With HSE, we obtain for HfTiS<sub>4</sub> (Cmmm) a calculated band gap of 0.7 eV.

Calculations on the L21 Ni<sub>2</sub>MnSn (110) surface (8.6 Å thick film) with WC (remark: doubtful: it includes the strain energy of another functional's geometry) yield a surface energy of 1.7 J/m².

Calculations on the ferroelectric lithium niobate (11-20) surface (R3c) (10.3 Å thick film) with HSE06@PBE yield a calculated band gap of 5.1 eV. When bulk LiNbO3 (R3c) is measured, the band gap is 3.76 eV (powder, diffuse reflectance).

With rigid-ion Morse (force field), we obtain for Sn3SiO8 (P2) a shear modulus (Hill average) of 99.26 GPa, a Young's modulus (Hill average) of 258.1 GPa, a highest zone-centre vibration of the computed cell of 874.8 cm⁻¹, a Poisson's ratio (Hill average) of 0.300, a longitudinal speed of sound in a polycrystal of 7.321 km/s and a transverse speed of sound in a polycrystal of 3.913 km/s.